Simulation summary

[HSE06] SnSi8C (space group R3m): calculated energy gap = 0.00 eV
[r2SCAN] Mg2STe (space group R3m): enthalpy of formation = -1.28 eV per atom
[HSE06] NbTiSi (space group I4/mmm): DOS within ~0.2 eV of EF = 0.441 states/eV per atom
[PBEsol+D3(BJ)] Ga2BAs3 (space group I-4m2), +3% biaxial strain in the (001) plane: calculated energy gap = 0.41 eV
[HSEsol] Ti3Pt2Si (space group P4/mmm): elastic tensor component C33 = 359.2 GPa, elastic tensor component C44 = 105.1 GPa, Poisson's ratio (Hill) = 0.321, aggregate compressional wave velocity VP = 5.446 km s⁻¹, polycrystalline transverse sound velocity = 2.799 km s⁻¹, Debye temperature from elastic constants = 382.9 K
[HSE06] Cs2TeBr6 (space group I4/mmm): calculated energy gap = 2.82 eV; vs experiment: Cs2TeBr6 (Fm-3m): optical gap 2.68 eV (powder, UV-visible absorption)
[r2SCAN] CaZnSn (space group P63mc), at 1.5 GPa: DOS within ~0.2 eV of EF = 0.085 states/eV per atom
[BEEF-vdW] Sr2SnSiGe (space group Pm): V/N = 28.5 Å³ per atom
[RPA@r2SCAN] NaGaSiO4 (space group I-4): enthalpy of formation = -2.53 eV per atom
[rev-vdW-DF2] La4Sc4SeS (space group C2/m): DOS within ~0.2 eV of EF = 1.981 states/eV per atom
[PBEsol] SiC (space group I212121), +0.5% biaxial strain in the (001) plane: frequency of the lowest Γ-point optical mode (negative values denote imaginary frequencies) = 222.8 cm⁻¹
[PBEsol] HfPt2Ge3 (space group Pm): aggregate compressional wave velocity VP = 3.264 km s⁻¹, polycrystalline transverse sound velocity = 1.065 km s⁻¹, Debye temperature from elastic constants = 135.6 K
[r2SCAN] Ge2Si3C3 (space group P3m1): V/N = 12.9 Å³ per atom
[PBEsol] SrAg2SiS4 (space group I222) (remark: doubtful): mean electronic dielectric constant ε∞ = 6.920, isotropically averaged refractive index n(λ → ∞) = 2.631
[r2SCAN0] Al2S2Te (space group I41md), on the lattice of Ga2S2Te: calculated direct band gap = 4.686 eV
[r2SCAN] HfTiN2 (space group Pmmn): lattice constant a = 3.116 Å, lattice parameter b = 4.401 Å, c-axis length = 6.212 Å, density = 9.918 g/cm^3, ⟨dNN⟩ = 2.162 Å